First-principles data

Compound & Symmetry & Functional & E$_{form}$ [eV/atom] & experimental value \\
\hline
KNbO$_{3}$ & Pm$\bar{3}$m, No. 221 & PBE & -2.5 & KNbO3 (orthorhombic perovskite, Amm2): formation enthalpy = -1336 kJ/mol, or -2.769 eV/atom (powder, 298 K, oxide melt solution calorimetry with thermochemical cycle) \\